formula	space group	case	theory	result	experimental value
Na5InO4	Pmmn	(100) surface, 11.0 Å film	PBEsol	calculated minimum vertical band gap 1.449 eV	-
BaSnO3	R-3	(11-20) surface, 11.4 Å film	rMS-RPBEl	calculated minimum vertical band gap 3.074 eV	bulk BaSnO3 (cubic perovskite, Pm-3m): smallest direct gap 3.1 eV (single crystal, optical transmission)
Sb2SeTe2	P2/m	free-standing 2D crystal, 3 layers thick	HSE12	calculated minimum vertical band gap 0.750 eV	bulk Sb2SeTe2 (alloy, R-3m): band gap 0.42 eV (98 K, FTIR)
(10-10) MgCdZnS3 surface	P63mc	10.3 Å thick film	HSE03	calculated minimum vertical band gap 0.828 eV	-
(110) RbPS3 surface	Immm	10.7 Å thick film	LDA	calculated minimum vertical band gap 1.827 eV	-
NaCl-type KBr	-	-	evGW0@PBEsol	calculated minimum vertical band gap 7.015 eV; median of the optical transition energies 11.94 eV	band gap 7.4 eV (rock salt, mostly low-temperature values)
CdZrF6	Fm-3m	-	GAM	calculated minimum vertical band gap 6.292 eV	-
(100) Cd2SnGeAs4 surface	I-42m	11.8 Å thick film	HSE06	calculated minimum vertical band gap 0.859 eV	-